Computed values

PtCsFrH2 in #107 was studied in SCAN+rVV10, where its volume per atom equals 26 Å³/atom.

Within DFT (r2SCAN), Mg2STe in P-4m2 is found to have a volume per atom of 28 Å³/atom.

Within r²SCAN+rVV10, AlBN2 in #156 is found to have a volume per atom of 12 Å³/atom.

Within r²SCAN+rVV10, Pt2Te2Se3S5 in P1 is found to have a volume per atom of 23 Å³/atom.

Within DFT (r2SCAN), AgCuAsO3 in #7 is found to have a volume per atom of 13 Å³/atom.

Within PET-OMAD-S (machine-learned potential), indium bismuthide in #123 (at a pressure of 2 GPa) (remark: doubtful: it relaxed to a cell whose proportions differ from the given one's by over 8%) is found to have a volume per atom of 27 Å³/atom. When InBi (P4/nmm) at ambient pressure is measured, the volume is 29.88 Å³/atom (diffraction).

Within DFT (r2SCAN), Ni2CoSi4 in #166 is found to have a volume per atom of 13 Å³/atom.

Within DFT (PBEsol), Ir7Ni3 in C2/m (+1.5% biaxial strain in the (001) plane) is found to have a volume per atom of 13 Å³/atom.

Within LAK, Al2Ti6O in #164 (at a pressure of 3 GPa) is found to have a volume per atom of 15 Å³/atom.

MoPbF6 in #166 was studied in SevenNet-0 (machine-learned potential), where its volume per atom equals 15 Å³/atom.

Within LAK, NiPtTi2Si2 in #160 (uniaxial [11-20] strain of -1.2%) is found to have a volume per atom of 16 Å³/atom.

chlorine in #139 was studied in rev-vdW-DF2, where its volume per atom equals 22 Å³/atom. In the lab, Cl (Cmce) shows a volume of 28.86 Å³/atom (113 K, diffraction).